* indium aluminum antimonide InAl2Sb3 [P3m1]: PBEsol a 4.446 angstrom, c lattice constant 10.87 angstrom, density 4.766 g/cm³, average distance from each atom to its closest neighbor 2.690 angstrom
* delafossite CuScO2 [R-3m]: PBEsol a 3.207 angstrom, c lattice constant 16.98 angstrom, density 4.627 g/cm³, average distance from each atom to its closest neighbor 1.891 angstrom, avg. distance from Sc to its 6 NNs 2.111 angstrom; vs experimental value: a = 3.216, c = 17.089 Å (diffraction)